GGA-PBEsol run on ScInO3 (R-3), -1% biaxial strain in the (0001) plane finished: V/N = 13 Å^3/atom
SevenNet-0 (machine-learned potential) run on ordered Ba0.5Sr0.5TaO3 (Amm2) finished: V/N = 14 Å^3/atom
PET-OMAD-S+D3(BJ) (machine-learned potential) run on BaTiO3 (C2221), +0.8% biaxial strain in the (001) plane finished: V/N = 13 Å^3/atom [expt.: unstrained BaTiO3 (R3m): volume 12.83 Å³/atom (diffraction)]
PET-MAD-S 1.6 (machine-learned potential) run on Si6Ge3CSn2 (P1), +3% biaxial strain in the (010) plane finished: V/N = 22 Å^3/atom